DFT results

Ta₆NiPt₃ in Amm2 / PBEsol / lattice constant a: 4.651 Å / lattice constant b: 4.651 Å / lattice constant c: 15.01 Å / density: 17.69 g/cm³ / mean distance to the nearest neighbour: 2.708 Å / shortest distance from Pt to its first shell of neighbours: 2.658 Å
Ag₂ZnGeTe₄ in I4̄ / r2SCAN / lattice constant a: 6.355 Å / lattice constant c: 12.10 Å / density: 5.874 g/cm³ / mean distance to the nearest neighbour: 2.667 Å
Ni₃Fe in I4/mmm / PBEsol / lattice constant a: 3.485 Å / lattice constant c: 6.976 Å / density: 9.089 g/cm³ / mean distance to the nearest neighbour: 2.464 Å / mean distance from Fe to its 12 nearest neighbours: 2.465 Å
TaPd₅ in Cmmm, (010) in-plane biaxial strain of +0.8% / r2SCAN / lattice constant a: 3.983 Å / lattice constant b: 11.52 Å / lattice constant c: 3.994 Å / density: 12.93 g/cm³ / mean distance to the nearest neighbour: 2.720 Å / shortest distance from Ta to its first shell of neighbours: 2.708 Å
Y3AlN in Pm-3m / r2SCAN / lattice constant a: 4.769 Å / density: 4.711 g/cm³ / mean distance to the nearest neighbour: 2.582 Å / mean distance from Al to its 12 nearest neighbours: 3.372 Å
Cs₃AgTe in P6₃/m / r2SCAN / lattice constant a: 10.05 Å / lattice constant c: 5.619 Å / density: 4.282 g/cm³ / mean distance to the nearest neighbour: 3.447 Å
ScSnTe in P4/nmm / r2SCAN / lattice constant a: 4.091 Å / lattice constant c: 9.063 Å / density: 6.377 g/cm³ / mean distance to the nearest neighbour: 2.981 Å / shortest distance from Sc to its first shell of neighbours: 3.025 Å / longest distance from Sc to its first shell of neighbours: 3.255 Å
V₂Sn in I4/mmm, at a pressure of 9 GPa / r2SCAN / lattice constant a: 3.201 Å / lattice constant c: 8.723 Å / density: 8.197 g/cm³ / mean distance to the nearest neighbour: 2.605 Å / shortest distance from V to its first shell of neighbours: 2.533 Å / longest distance from V to its first shell of neighbours: 2.779 Å
calcium tungsten oxide (CaWO₄) in P2/c, (100) in-plane biaxial strain of +1.6% / r2SCAN / lattice constant a: 5.098 Å / lattice constant b: 5.806 Å / lattice constant c: 5.272 Å / density: 6.143 g/cm³ / mean distance to the nearest neighbour: 1.909 Å / shortest distance from O to its first shell of neighbours: 1.779 Å; vs experimental value: unstrained CaWO4 (tetragonal, I41/a): density 6.12 g/cm³ (293 K, X-ray density)
SnHfO₃ in R3m, (0001) in-plane biaxial strain of -4.5% / r2SCAN / lattice constant a: 5.604 Å / lattice constant c: 7.569 Å / density: 8.353 g/cm³ / mean distance to the nearest neighbour: 2.030 Å / shortest distance from Sn to its first shell of neighbours: 2.221 Å / longest distance from Sn to its first shell of neighbours: 2.221 Å
Nb₃Ru in P4/mmm / r2SCAN / lattice constant a: 3.223 Å / lattice constant c: 6.494 Å / density: 9.348 g/cm³ / mean distance to the nearest neighbour: 2.788 Å / mean distance from Nb to its 8 nearest neighbours: 2.805 Å
BaAgP in P6̄m2 / HSE06 / lattice constant a: 4.467 Å / lattice constant c: 4.551 Å / density: 5.830 g/cm³ / mean distance to the nearest neighbour: 2.866 Å / shortest distance from P to its first shell of neighbours: 2.579 Å / longest distance from P to its first shell of neighbours: 2.579 Å
dehydroxylated pyrophyllite (Al2Si4O11) in P-1, +0.75% biaxial strain in the (001) plane / r²SCAN+D3(BJ) / lattice constant a: 5.219 Å / lattice constant b: 5.225 Å / lattice constant c: 9.373 Å / density: 2.576 g/cm³ / mean distance to the nearest neighbour: 1.631 Å / shortest distance from O to its first shell of neighbours: 1.611 Å; vs experimental value: Al2Si4O11 (P-1): a = 5.191 Å (powder X-ray diffraction, on the paper's own axes)
bismuth oxyselenide (Bi₂O₂Se) in I4/mmm / r2SCAN / lattice constant a: 3.896 Å / lattice constant c: 12.29 Å / density: 9.417 g/cm³ / mean distance to the nearest neighbour: 2.516 Å; vs experimental value: a = 3.88, c = 12.16 Å (tetragonal layered)
ordered Hf₀.₅Zr₀.₂₅Ti₀.₂₅N in Pmmm / r2SCAN / lattice constant a: 3.162 Å / lattice constant b: 4.482 Å / lattice constant c: 6.322 Å / density: 10.23 g/cm³ / mean distance to the nearest neighbour: 2.210 Å
LaScSb in I4/mmm / r2SCAN / lattice constant a: 4.545 Å / lattice constant c: 16.77 Å / density: 5.858 g/cm³ / mean distance to the nearest neighbour: 3.153 Å
LaCo₂Sb₂ in Fmmm / r2SCAN / lattice constant a: 6.192 Å / lattice constant b: 6.193 Å / lattice constant c: 10.72 Å / density: 8.086 g/cm³ / mean distance to the nearest neighbour: 2.681 Å / mean distance from Sb to its 4 nearest neighbours: 2.492 Å
ordered In₀.₇₅Al₀.₂₅P₀.₅As₀.₅ in C2 / r2SCAN / lattice constant a: 13.14 Å / lattice constant b: 5.897 Å / lattice constant c: 5.895 Å / density: 4.736 g/cm³ / mean distance to the nearest neighbour: 2.470 Å / β of the conventional cell: 116.4 °
carbon oxysulfide (COS) in R3m / HSE06+D3 / lattice constant a: 6.356 Å / lattice constant c: 5.885 Å / density: 1.453 g/cm³ / mean distance to the nearest neighbour: 1.290 Å / shortest distance from O to its first shell of neighbours: 1.162 Å / longest distance from O to its first shell of neighbours: 1.162 Å; vs experimental value: a = 6.21, c = 5.87 Å (F0_2, below 135 K)
Ge₅Si₂C in P3m1 / r2SCAN / lattice constant a: 3.790 Å / lattice constant c: 12.43 Å / density: 4.634 g/cm³ / mean distance to the nearest neighbour: 2.231 Å
TeSe₂ in C2, (010) in-plane biaxial strain of -2.25% / r²SCAN+D3(BJ) (remark: doubtful: two programs disagree under rev-vdW-DF2) / lattice constant a: 7.465 Å / lattice constant b: 4.374 Å / lattice constant c: 5.211 Å / mean distance to the nearest neighbour: 2.483 Å / shortest distance from Se to its first shell of neighbours: 2.430 Å / longest distance from Se to its first shell of neighbours: 2.589 Å
Au₄AgIn in C2/m / r2SCAN / lattice constant a: 5.001 Å / lattice constant b: 9.040 Å / lattice constant c: 4.990 Å / density: 15.47 g/cm³ / mean distance to the nearest neighbour: 2.909 Å / β of the conventional cell: 105.9 °
Sr₆AlFeO₂ in Fm3̄m / PBEsol / lattice constant a: 10.16 Å / density: 4.061 g/cm³ / mean distance to the nearest neighbour: 2.749 Å / shortest distance from Sr to its first shell of neighbours: 2.539 Å / longest distance from Sr to its first shell of neighbours: 2.539 Å
InS in R-3m, -3% biaxial strain in the (0001) plane / r²SCAN+D3(BJ) / lattice constant a: 3.759 Å / lattice constant c: 24.94 Å / density: 4.795 g/cm³ / mean distance to the nearest neighbour: 2.496 Å / shortest distance from In to its first shell of neighbours: 2.496 Å / longest distance from In to its first shell of neighbours: 2.786 Å; vs experimental value: unstrained InS (orthorhombic, Pnnm): density 5.2 g/cm³ (298 K)